Computed values

We ran r2SCAN+U on BaMn2O(PO4)2 (C2) and found that its modulus of rigidity is 31 GPa and its Young's modulus is 80 GPa.
We ran r²SCAN on BaY4Si5O17 (P2_1/m) and found that its B0 is 118 GPa.
When ordered Cd0.5Zn0.5SnSb2 (I-4) is calculated with HSE, the theoretical direct gap Eg^dir is 0.36 eV.
We ran Boltzmann equation in PBEsol on Li2CaGeO4 (I-42m) (temperature: 300, grain: 20) and found that its average phonon thermal conductivity at 300 K from Boltzmann transport with the PBEsol functional is 6.71 W/(m·K), its lowest directional κL at 300 K from the PBEsol phonon Boltzmann transport equation is 4.82 W/(m·K), its lattice thermal conductivity anisotropy κ_max/κ_min at 300 K (PBEsol, BTE) is 1.59, its phonon ⟨Γ/ω⟩ at 300 K (PBEsol, BTE) is 2.15 %, its fraction of lattice thermal conductivity due to wave-like tunneling at 300 K from the Boltzmann transport equation with PBEsol is 5.44 % and its PBEsol mean LTC in 20 nm grains at 300 K from Boltzmann transport theory is 3.67 W/(m·K).
We ran r²SCAN on Rb2PtC2 (P-3m1) and found that its B0 is 40 GPa.
When YAu2 (I4/mmm) is measured, the formation enthalpy is -253.8 kJ/mol, or -0.8768 eV/atom (high-temperature direct synthesis calorimetry). When YAu2 (I4/mmm) is calculated with r²SCAN, the formation energy per atom is -0.92 eV atom⁻¹.
When 9R-BaMnO3 is calculated with Meep, on r2SCAN with the gap of HSE06, the WGP extinction ratio at 365 nm is 1.0 dB and the wire-grid polarizer transmittance at 365 nm is 96 %.
We ran r²SCAN on CaNi4In6 (P-6m2) and found that its B0 is 91 GPa.
Experimentally, Sr2(CN2)Cl2 (C2/m) has a volume of 20.98 Å³/atom (diffraction). When Sr2(CN2)Cl2 (C2/m) is calculated with r²SCAN, the volume per atom is 21.2 Å3/atom.
We ran AMSET without the carriers' screening of phonons (r2SCAN's bands fitted to HSE06's, with spin-orbit coupling) on Cu2GaAlS4 (I-4) and found that its Fröhlich scattering fraction for electrons in the impurity-free crystal at 600 K is 93 %, its ratio of the maximum n-type power factor along the best axis to the worst-axis power factor at the same carrier concentration (AMSET, 600 K) is 1.1, its (S²σ)_max along the best-performing axis (n-type, T = 600 K, AMSET) is 5.8 μW/(cm K²), its electrical conductivity at an electron concentration of 10¹⁹ cm⁻³ and 600 K (AMSET) is 126 S/cm and its AMSET-calculated mobility at 600 K for an electron concentration of 10¹⁹ cm⁻³ is 79 cm² V⁻¹ s⁻¹.
When Fe5Ni4 (I4/mmm) is calculated with r²SCAN, the spectral width of the hyperbolic region is 0.00 eV, the chroma C* is 3, the CIELAB lightness is 84, the a* is 0.00, the b* value is 3 and the plasma energy (minimum over polarisation directions) is 6.16 eV.
When the (001) surface plane of Fe2CuGe2 (Pmma) is calculated with r²SCAN, the E_surf is 1.62 J/m².
When Hf3TiN4 (R-3m) is calculated with linear response in r2SCAN, the electron-phonon mass enhancement parameter λ is 0.86.
We ran r²SCAN on W2Mo3Si3 (Ibam) and found that its spectral width of the hyperbolic region is 0.00 eV, its chroma C* is 3, its CIELAB lightness is 78, its a* is 3, its b* value is -2 and its plasma energy (minimum over polarisation directions) is 3.37 eV.
We ran AMSET without the carriers' screening of phonons (r2SCAN's bands fitted to HSE06's, with spin-orbit coupling) on ordered AgGaTe0.5S1.5 (C2) and found that its Fröhlich scattering fraction for electrons in the impurity-free crystal at 600 K is 94 %, its ratio of the maximum n-type power factor along the best axis to the worst-axis power factor at the same carrier concentration (AMSET, 600 K) is 1.1, its (S²σ)_max along the best-performing axis (n-type, T = 600 K, AMSET) is 5.1 μW/(cm K²), its electrical conductivity at an electron concentration of 10¹⁹ cm⁻³ and 600 K (AMSET) is 149 S/cm and its AMSET-calculated mobility at 600 K for an electron concentration of 10¹⁹ cm⁻³ is 93 cm² V⁻¹ s⁻¹.
We ran HSE on Cu2ZnGeTe3S (Cm) (temperature: 300) and found that its lattice thermal cond. κ_latt ∥ c (T = 300 K, HSE06, Boltzmann eq.) is 5.26 W/(m·K).